DFT results

(1 1 0)-oriented CsCl-type LiPb surface, 5.0 Å slab by revPBE → computed energy band gap 0.00 eV
SnO2 in P3_121, No. 152 by HSE06@PBE → computed energy band gap 3.45 eV; vs measured: SnO2 (phase not stated): band gap 3.6 eV (bulk, approximate)
(11-20)-oriented GaAlB2N4 surface in P3m1, No. 156, 4.3 Å slab by PBE0@PBE → computed energy band gap 3.58 eV
(11-20)-oriented In4AlP2As3 surface in R3m, No. 160, 8.5 Å slab by PBE+D3(BJ) → computed energy band gap 1.26 eV
(1 1 0)-oriented alpha-CsCl surface in Pm-3m, No. 221, 11.5 Å slab by HSE06@PBE → computed energy band gap 5.65 eV; vs measured: bulk CsCl (Pm-3m): band gap 8.2 eV
PbF2 in Fm-3m, (111) surface, 6.9 Å film by HSE06@PBE → computed energy band gap 5.81 eV; vs measured: bulk PbF2 (CaF2 type, Fm-3m): band gap 5.0 eV (approximate)
Hf4Tl2Sn in Cmmm, No. 65 by DFT-PBEsol → computed energy band gap 0.00 eV
Sn2STe in Cm, (010) surface, 4.3 Å film by DFT-HSE06 → computed energy band gap 1.62 eV
BaBiO2Cl in Cmcm, No. 63 by DFT-r2SCAN → computed energy band gap 3.71 eV; vs measured: band gap 3.71 eV (powder, UV-vis diffuse reflectance)
HfO2 in P2_12_12, No. 18 by HSEsol → computed energy band gap 5.31 eV; vs measured: HfO2 (monoclinic, P21/c): band gap 6.0 eV (approximate)
CoGe, (100) film, ~11 Å thick, outermost Co replaced by Pt by DFT-r2SCAN → computed energy band gap 0.00 eV
(0 1 0)-oriented Sb2SeTe2 surface in Pm, No. 6, 14.7 Å slab by DFT-PBE → computed energy band gap 0.37 eV; vs measured: bulk Sb2SeTe2 (alloy, R-3m): band gap 0.24 eV (300 K, infrared transmission)
(1 1 0)-oriented R-Nb2O5 surface, 7.3 Å slab by DFT-PBEsol → computed energy band gap 2.77 eV; vs measured: bulk Nb2O5 (amorphous): band gap 3.4 eV
VCo2Ni in R-3m, No. 166 by DFT-r2SCAN (remark: doubtful) → computed energy band gap 0.00 eV
AlN in F-43m, (110) surface, 6.2 Å film by HSE06@PBE → computed energy band gap 3.73 eV; vs measured: bulk AlN (zinc blende, F-43m): band gap 5.34 eV (indirect)
WC-type NbN by r²SCAN+D3(BJ)-ATM+SOC → computed energy band gap 0.00 eV; vs measured: NbN (Fm-3m): band gap 0 eV (a metal, no gap)
SiGe3O8 in C2, No. 5 by DFT-PBE → computed energy band gap 3.61 eV
Ru2GeSi in P2_1, No. 4 by DFT-HSE06 (remark: doubtful: the step to a band edge, which was taken from another method's bands, may not hold here) → computed energy band gap 0.54 eV; vs measured: RuSi0.5Ge0.5 (alloy, P213): band gap 0.2 eV (electrical transport)
MgZnO2 in P4/mmm, No. 123 by HSE06@PBE → computed energy band gap 3.48 eV; vs measured: MgZnO2 (alloy, P63mc): band gap 4.5 eV (film)
perovskite MgGeO3 by HSE06@PBE → computed energy band gap 4.82 eV; vs measured: MgGeO3 (Pbca): optical gap 5.68 eV (polycrystal, 295 K, diffuse reflectance)
Zn2SeTe in P3m1, No. 156 by DFT (LDA) → computed energy band gap 0.45 eV; vs measured: ZnSe0.5Te0.5 (alloy, F-43m): band gap 2.3 eV
(11-20)-oriented w-BN surface in P6_3mc, No. 186, 11.5 Å slab by non-SCC DFTB+LJ (tight binding) → computed energy band gap 4.34 eV; vs measured: bulk BN (hexagonal, P63/mmc): band gap 6.4 eV (approximate)
W2MoTe3Se3, sheet by HSE03 → computed energy band gap 1.68 eV
(1 0 0)-oriented ZrTiO4 surface in Pmma, No. 51, 9.7 Å slab by DFT-PBEsol → computed energy band gap 2.24 eV; vs measured: bulk ZrTiO4 (alloy, Pbcn): band gap 3.65 eV (diffuse reflectance at room temperature)
(1 0 0)-oriented Tl2CdSnTe4 surface in I-42m, No. 121, 8.7 Å slab by PBE0@PBE → computed energy band gap 2.21 eV
(1 0 0)-oriented alpha-cristobalite SiO2 surface, 5.0 Å slab by PBE+D3(BJ) → computed energy band gap 5.78 eV; vs measured: bulk SiO2 (quartz, P3121): band gap 9.0 eV (approximate)
CaCu2Pt3 in Cmmm, No. 65 by DFT-PBE → computed energy band gap 0.00 eV
AuInTe2 in P3m1, (11-20) surface, 9.1 Å film by DFT-PBEsol → computed energy band gap 0.89 eV
chalcopyrite ZnSnAs2 in I-42d, No. 122 by DFT-HSE06 → computed energy band gap 0.71 eV; vs measured: band gap 0.7 eV
wurtzite BP by PBE+D3(BJ) → computed energy band gap 0.99 eV; vs measured: BP (adamantine, F-43m): band gap 2.0 eV (300 K)
(1 1 0)-oriented SnSeS surface in Imma, No. 74, 13.3 Å slab by DFT-r2SCAN → computed energy band gap 0.77 eV; vs measured: SnSeS (alloy, P-3m1): band gap 1.59 eV (nanostructure, diffuse reflectance)
(11-20)-oriented MgHgO2 surface in P3m1, No. 156, 10.1 Å slab by DFT-PBE → computed energy band gap 0.64 eV